Computed values

[DFT (PBEsol)] orthorhombic Sr₂SnS₄ (Ama2, #40): a = 9.946 angstrom, b = 10.25 angstrom, length of lattice vector c = 7.209 angstrom, theoretical density = 3.817 g/cc, nearest-neighbor distance averaged over all atoms = 2.541 angstrom, shortest S–neighbor distance in the first coordination shell = 2.396 angstrom; vs experiment: a = 9.977, b = 10.311, c = 7.243 Å (powder X-ray diffraction, on the paper's own axes); Sr2SnS4 (orthorhombic): density = 3.76 g/cm³ (X-ray density)
[DFT (PBEsol)] orthorhombic Fe₃Pt₄Ni₅ (Pmmm, #47): a = 3.629 angstrom, b = 3.695 angstrom, length of lattice vector c = 11.05 angstrom, theoretical density = 13.91 g/cc, nearest-neighbor distance averaged over all atoms = 2.554 angstrom, shortest Pt–neighbor distance in the first coordination shell = 2.544 angstrom
[DFT (PBE)] monoclinic Bi₃SbPO₄Cl (Cm, #8), +1.2% (001) biaxial strain: a = 12.83 angstrom, b = 3.900 angstrom, length of lattice vector c = 7.969 angstrom, theoretical density = 7.489 g/cc, nearest-neighbor distance averaged over all atoms = 2.346 angstrom, shortest Bi–neighbor distance in the first coordination shell = 2.165 angstrom
[r2SCAN meta-GGA] tetragonal Ru₄AsP (P4mm, #99): a = 3.809 angstrom, length of lattice vector c = 5.868 angstrom, theoretical density = 9.954 g/cc, nearest-neighbor distance averaged over all atoms = 2.300 angstrom
[DFT (PBE)] trigonal Te₂SeO₉ (P3̄m1, #164), at 4 GPa: a = 5.306 angstrom, length of lattice vector c = 6.500 angstrom, theoretical density = 5.009 g/cc, nearest-neighbor distance averaged over all atoms = 1.848 angstrom, shortest Se–neighbor distance in the first coordination shell = 1.811 angstrom, first-shell Se bond distance (max.) = 1.811 angstrom
[DFT (PBEsol)] tetragonal Bi₂O₂Se (bismuth oxyselenide) (I4/mmm, #139), -0.8% (001) biaxial strain: a = 3.843 angstrom, length of lattice vector c = 12.22 angstrom, theoretical density = 9.729 g/cc, nearest-neighbor distance averaged over all atoms = 2.496 angstrom, shortest Bi–neighbor distance in the first coordination shell = 2.309 angstrom, first-shell Bi bond distance (max.) = 2.309 angstrom; vs experiment: unstrained Bi2O2Se (I4/mmm): a = 3.891, c = 12.213 Å (diffraction)
[PBE+U] MnGaF5 (Cmcm): a = 3.792 angstrom, b = 10.24 angstrom, length of lattice vector c = 9.839 angstrom
[r2SCAN meta-GGA] monoclinic Pt₃PdGe₄ (Pm, #6), -2% uniaxial deformation along [010]: a = 5.806 angstrom, b = 3.612 angstrom, length of lattice vector c = 6.207 angstrom, theoretical density = 12.53 g/cc, nearest-neighbor distance averaged over all atoms = 2.490 angstrom, shortest Pd–neighbor distance in the first coordination shell = 2.492 angstrom